Simulation summary

r²SCAN gives CuIn3P2S2 (P-4m2, no. 115) a ρ of 4.73 g/cm³, a formation energy with respect to competing phases of 15 meV/atom and a cohesive energy of 3.46 eV/atom.
r2SCAN+U predicts that Mn2TiO4 (Imma, no. 74) has a volume per atom of 12 Å^3/atom. Measurements on Mn2TiO4 (Fd-3m) find a volume of 11.67 Å³/atom (diffraction).
r²SCAN gives CaHf3N4 (R-3m, no. 166) an rms Fermi velocity of 7.42 10⁵ m/s, an a-axis plasma frequency of 5.36 eV, a b-axis plasma frequency of 5.36 eV and a c-axis plasma energy ħω_p of 3.95 eV.
r2SCAN+U gives the (015) surface plane of BaNd2NiO5 (Immm, no. 71) a surface energy per unit area of 1.0 J/m².
r²SCAN predicts that Ga8Se (I4/mmm, no. 139) has a width of the energy window where the principal components of Re ε differ in sign of 0.00 eV, a chroma of 2, a L* colour parameter of 95.3, an a* value of 0.00, a b* color value (+ yellow, − blue) of 2 and a minimum principal-axis plasma energy ħω_p,min of 7.43 eV.
r²SCAN gives Ni4AlSi3 (Pm) a volume per atom of 12 Å^3/atom.
HSE06 predicts that CaAl9HfO15(BO3) (P63/m, no. 176) (temperature: 300) has a HSE06 lattice thermal conductivity κ_lat in the c direction at 300 K from the phonon Boltzmann equation of 7.45 W/m·K.
r2SCANh gives CaGa2Se4 (Fddd) a static relative permittivity of 11.
r²SCAN gives the (11-20) surface of CuSiAsS (R3m) a surface energy per unit area of 0.6 J/m².
r²SCAN gives V4C3 (Cmmm) a volume per atom of 10 Å^3/atom.
MPB, on r2SCAN with the gap of HSE06 gives NaSrHfTaO6 (Pc, no. 7) a shortest wavelength with anomalous dispersion in a waveguide of 624 nm.
r²SCAN predicts that Fe5Al6 (I4/mmm) has an enthalpy of formation of -0.2 eV/atom.